First-principles data

Formula & Space group & System & Method & Remark & Result & experimental value \\
\hline
In$_{4}$GaP$_{4}$Bi & R3m, rhombohedral & -3% biaxial strain parallel to (0001), zero out-of-plane strain & PBEsol & - & density of electronic states g(E) within roughly 0.2 eV on either side of the Fermi level 0.181 states/eV per atom; energy relative to the unstrained structure 20.90 meV/atom; average in-plane stress (tensile positive) -4.452 GPa & - \\
YTaN2O & Fmmm & - & HSE06 & - & V/N 12 Å³ per atom & - \\
In$_{2}$AlP$_{2}$As & I4/mmm, tetragonal & - & PBEsol & - & lowest optical phonon frequency at Γ (imaginary shown as negative) 38.88 1/cm & - \\
C$_{10}$H$_{6}$As$_{4}$O$_{4}$ & Fmmm, orthorhombic & - & r2SCAN+D3(BJ) & - & lattice parameter along the a axis 6.511 Å; lattice parameter b 11.88 Å; c lattice constant 18.25 Å; density 2.304 g/cm3; average nearest-neighbor distance 1.272 Å; min. H–1NN distance 0.974 Å & - \\
WPd8 & I4/mmm & - & LDA & - & density of electronic states g(E) within roughly 0.2 eV on either side of the Fermi level 0.797 states/eV per atom & - \\
SrMg$_{2}$Au$_{2}$Al$_{2}$ & R$\bar{3}$m, rhombohedral & - & PET-OMat-S (machine-learned potential) & - & V/N 23 Å³ per atom & - \\
Sr$_{2}$IrO$_{4}$ & I4/mmm, tetragonal & - & r2SCAN+D3(BJ) & - & electron spin polarization in an energy window around E$_{F}$ -47.38 %; maximum local spin moment 0.474 μB & Sr2IrO4 (tetragonal layered perovskite, I41/acd): ordered moment 0.208 μB (single crystal, for Ir, 4 K, single-crystal neutron diffraction) \\
CdSnZn2Te4 & I-4 & +1.5% biaxial strain in the (001) plane, other dimensions held & HSE06 & - & calculated direct gap E$_{g}$,dir 1.945 eV; energy relative to the unstrained structure 3.571 meV/atom; average in-plane stress (tensile positive) 1.211 GPa & - \\
NaHg$_{2}$GaS$_{4}$ & Ama2, orthorhombic & - & optB88-vdW & doubtful: it includes the strain energy of another functional's geometry & formation energy from the elements -0.7 eV atom⁻¹ & - \\
Y$_{6}$WO$_{12}$ & R$\bar{3}$, rhombohedral & - & HSE06 & - & lattice parameter along the a axis 9.743 Å; c lattice constant 9.307 Å; density 5.920 g/cm3; average nearest-neighbor distance 2.088 Å; min. Y–1NN distance 2.180 Å; d$_{max}$ from Y to its first coordination shell 2.693 Å & a = 9.751, c = 9.309 Å (diffraction); Y6WO12 (Fm-3m): density 6000 kg/m³ \\
LaPdPtGe$_{2}$ & F222, orthorhombic & ordered F222 structure & HSE06 & - & calculated energy band gap 0.0 eV & - \\
Nb$_{5}$Ir$_{7}$ & Pmm2, orthorhombic & uniaxial strain ∥ [010]: -2.4% & r²SCAN & - & d$_{max}$ from Ir to its first coordination shell 2.887 Å; mean transverse strain ε$_{trans}$ 0.755 % & - \\
D024 TiPt$_{3}$ & P6$_{3}$/mmc, hexagonal & - & PBEsol & - & density of electronic states g(E) within roughly 0.4 eV on either side of the Fermi level 0.560 states/eV per atom & - \\
Fe$_{3}$Co$_{3}$Ni & I4mm, tetragonal & - & r²SCAN & - & formation energy from the elements 0.0 eV atom⁻¹ & - \\
Cs$_{2}$SiCl$_{5}$Br & I4mm, tetragonal & - & PBEsol & - & calculated direct gap E$_{g}$,dir 2.766 eV & - \\
Cd$_{4}$PbS$_{5}$ & R3m, rhombohedral & - & r²SCAN & - & calculated energy band gap 1.6 eV & - \\